According to DFT-PBEsol, Au6 Ga1 Zn1 [No. 65] has a density of 16.70 g/cm³ and a mean distance to the nearest neighbour of 2.754 Å.
At the DFT-PBEsol level, Sc3SiS2 [Immm] shows a volume of 18.0 Å³ per atom.
At the DFT-PBEsol level, Ag2 Ba1 Cu1 F8 [No. 82] (under 5 GPa) shows a net moment of 0.07 μB per atom.
At the DD-RSH-CAM level, C₄₀H₄₂ [No. 2] shows a calculated band gap of 3.13 eV. In experiments on C40H42 (P-1), the optical gap is 2.47 eV (film, optical absorption onset).
At the GFN1-xTB (tight binding) level, Ge9Sn [I-4] (-1.6% biaxial strain in the (001) plane) shows a volume of 24.5 Å³ per atom.
At the DFT (r2SCAN) level, Cu1 F6 La1 [No. 166] (remark: doubtful) shows a hole mass (harmonic mean over directions) of 1.526 m_e.
At the rev-vdW-DF2 level, B2 LuZn [Pm-3m] (-0.8% biaxial strain in the (001) plane) shows a density of states within about 0.2 eV of the Fermi level of 0.875 states/eV per atom, a mean Fermi velocity of 3.908 10⁵ m/s, an energy relative to the unstrained cell of 1.443 meV/atom and a mean in-plane stress, positive in tension of -0.566 GPa.
At the hybrid DFT (HSE06) level, a nanosheet of S3 Se1 Zr2 shows an ionization potential of 6.71 eV.
According to DFT-PBEsol, Bi2TlS4Cl [C2/m] (at 1.5 GPa) has a hole mass (harmonic mean over directions) of 0.492 m_e.
According to SCAN, Sn8S3Se4Te [P4/mmm] has an energy of formation of -0.33 eV per atom.
At the hybrid DFT (HSE06) level, Pt2 S6 V1 [No. 12] (fixed Pt₂TaS₆ cell) (remark: doubtful) shows a calculated band gap of 0.20 eV.
At the MS1 level, Fe1 Ni3 [No. 139] shows a net moment of 1.28 μB per atom. In the lab, Fe1 Ni3 (Cu3Au type, Pm-3m) shows a saturation moment per atom of 1.2 μB (ordered, approximate).
According to DFT-PBEsol, Hg5 S4 Te1 [No. 82] has a reflectance at 589 nm of 35.58 %, a refractive index at 589 nm of 3.390, an extinction coefficient at 589 nm of 1.333, a refractive index at 193 nm of 2.188 and an extinction coefficient at 193 nm of 1.719.
According to DFT-PBEsol, Ag1 Pd1 Sc2 [No. 225] has a volume of 18.4 Å³ per atom.
According to r²SCAN+rVV10, Ge3 S1 Se2 Te3 [No. 156] has a density of 5.820 g/cm³, a mean distance to the nearest neighbour of 2.629 Å, a lattice constant a of 3.656 Å, a lattice constant c of 19.49 Å and a mean distance from the Ge site to its 6 nearest neighbours of 2.674 Å.
According to HISS, Co2 Cu1 Nb1 Ti1 [No. 65] has a density of states within about 0.4 eV of the Fermi level of 0.473 states/eV per atom.
According to BEEF-vdW, Al9 Co2 Sr1 [No. 191] has a volume of 17.6 Å³ per atom.
At the DFT-PBEsol level, Sc4Ir2Mg [R-3m] shows a calculated band gap of 0.00 eV.
According to hybrid DFT (HSE06), Al5 Bi3 P2 [No. 44] (fixed Al₅P₂Sb₃ cell) has a calculated band gap of 0.36 eV.
According to DFT-PBEsol, F4 La2 Se2 Sr1 [No. 139] (remark: doubtful) has a static permittivity of 14.5.
At the DFT-PBEsol level, LaInS2 [R-3m] (+3% biaxial strain in the (0001) plane, other dimensions held) shows a calculated smallest direct gap of 1.857 eV.
According to hybrid DFT (HSE06), Nb2 O9 Pb4 [No. 176] has a calculated smallest direct gap of 3.842 eV.
According to DFT (r2SCAN), In3 La2 Pd4 Si1 [No. 115] (remark: doubtful) has a density of states within about 0.2 eV of the Fermi level of 0.553 states/eV per atom.
At the PET-OMat-S (machine-learned potential) level, Zr2MoGe2Si4 [C222] shows an energy of formation of -0.43 eV per atom.
According to DFT (r2SCAN), Cr4 Ru1 [No. 87] ((100) in-plane biaxial strain of -3%) (remark: doubtful) has a longest distance from Ru to its first shell of neighbours of 2.824 Å.
At the hybrid DFT (HSE06) level, La2 O6 Sc1 Y1 [No. 14] ((001)-plane biaxial strain: +1.6%, cell clamped out of plane) shows a calculated smallest direct gap of 6.054 eV, an energy relative to the unstrained cell of 7.957 meV/atom and a mean in-plane stress, positive in tension of 5.721 GPa.
According to DFT (r2SCAN), C3 Cd2 Ta5 [No. 166] has a density of states within about 0.2 eV of the Fermi level of 0.390 states/eV per atom.
At the WC level, Ca2 Mg1 Mo1 O6 [No. 12] shows a calculated smallest direct gap of 2.333 eV.
At the DFT-PBEsol level, Zr2PtNiGe2 [R3m] shows a volume of 17.9 Å³ per atom.
According to DFT (r2SCAN), Pd1 Ta1 [No. 129] (-2% strain applied along the [100] axis) has a density of states within about 0.2 eV of the Fermi level of 0.527 states/eV per atom, a mean Fermi velocity of 4.638 10⁵ m/s, an energy relative to the unstrained cell of 2.315 meV/atom and a uniaxial stress, positive in tension of -2.325 GPa.
According to WC, Co2 Fe6 Ni1 Pt3 [No. 38] has a net moment of 1.76 μB per atom.
According to DFT-PBEsol, AuCu3-type USn₃ (remark: not the ground state) has an elastic constant C44 of 57.39 GPa, a Poisson's ratio (Hill average) of 0.287, a longitudinal speed of sound in a polycrystal of 3.608 km/s, a transverse speed of sound in a polycrystal of 1.972 km/s and an elastic Debye temperature of 228.8 K. As measured, it has a Debye temperature of 196 K (calorimetric, high-temperature limit, from heat capacity above the low-temperature region).